At the r²SCAN level, PdRh2 (Immm) shows a computed band-gap energy of 0.00 eV.
At the HSE12 level, TiZrTaSe6 (P3m1) ((0001) biaxial strain, ε = -0.75%) shows a computed band-gap energy of 0.00 eV.
At the GGA-PBEsol level, CsO4I (F-43m) shows a wavenumber of the lowest-lying optical phonon at the Brillouin zone centre (negative if imaginary) of -84.28 cm^-1, an average electronic part of the relative permittivity of 2.464, a long-wavelength refractive index n_∞ averaged over polarisation directions of 1.570 and a birefringence n_∥ − n_⊥ relative to the optic axis of 0.000.
According to HSE12s, MgYAu2Hg2 (P-3m1) (lattice parameters set to MgYAu2Zn2 values) (remark: without LO-TO splitting) has a highest-frequency Γ mode without LO–TO splitting of 238 cm^-1.
At the HSE level, NiBi2 (C2/m) (at p = 1.5 GPa) (remark: without LO-TO splitting) shows a highest-frequency Γ mode without LO–TO splitting of 211 cm^-1.
According to rVV10, ZrV2S4Se2 (P-3m1) (-2.25% biaxial strain in the (0001) plane, other dimensions held) has an average nearest-neighbor distance ⟨d_NN⟩ of 2.469 Å, a shortest V nearest-neighbour distance of 2.378 Å and a maximum first-shell bond length around vanadium of 2.553 Å.
According to OFR2, WTiSi3C5 (P3m1) has an electronic DOS in a window of about ±0.2 eV centered on the Fermi energy of 0.329 states/eV per atom.
As measured, unstrained BaCu2GeS4 (P3121) has a band gap of 2.49 eV (UV-vis diffuse reflectance). At the r²SCAN level, BaCu2GeS4 (P3121) ((0001) biaxial strain, ε = +0.8%) shows a computed minimum direct band gap of 1.427 eV.
According to rMS-RPBEl, Ta2V5 (I4/mmm) has an electronic DOS in a window of about ±0.2 eV centered on the Fermi energy of 1.554 states/eV per atom.
In the lab, CuGaSe2 (I-42d) shows a volume of 21.76 Å³/atom (293 K, diffraction). According to GGA-PBEsol, CuGaSe2 (P3m1) has a volume per atom of 21.8 Å3/atom.
According to r²SCAN+D3(BJ), In2S2Se (I41md) has an electron band mass of 0.28 mₑ.
At the GGA-PBEsol level, LiK2BiI6 (R3) shows a density ρ of 4.379 g/cm³, an average nearest-neighbor distance ⟨d_NN⟩ of 3.076 Å, a unit-cell edge length a of 8.275 Å, a lattice parameter c of 20.25 Å and an average of the 2 shortest interatomic distances from the I site of 3.023 Å.
According to r²SCAN, CGe2Si5 (Pmm2) has a volume per atom of 17.9 Å3/atom.
According to HSE, Rb2ScAgCl6 (Fm-3m) has a wavenumber of the lowest-lying optical phonon at the Brillouin zone centre (negative if imaginary) of -39.43 cm^-1.
According to HSE, Pd2AgZn (P4/mmm) has an electronic DOS in a window of about ±0.2 eV centered on the Fermi energy of 0.197 states/eV per atom, a G_VRH of 44.75 GPa, a Young's modulus (Voigt–Reuss–Hill average) of 120.4 GPa, a second-order elastic constant C11 of 178.7 GPa, a second-order elastic constant C12 of 90.62 GPa and a second-order elastic constant C13 of 120.5 GPa.
According to r²SCAN, Ca2Rh3Sb (R-3m) has an electronic DOS in a window of about ±0.2 eV centered on the Fermi energy of 0.529 states/eV per atom, a ħω_p (directional average) of 3.516 eV, a ħω_p,ab of 3.206 eV, an unscreened plasma frequency along c of 4.067 eV, a ρ × λ (directional average) of 18.02 10⁻¹⁶ Ω m² and an in-plane ρλ product of 19.48 10⁻¹⁶ Ω m².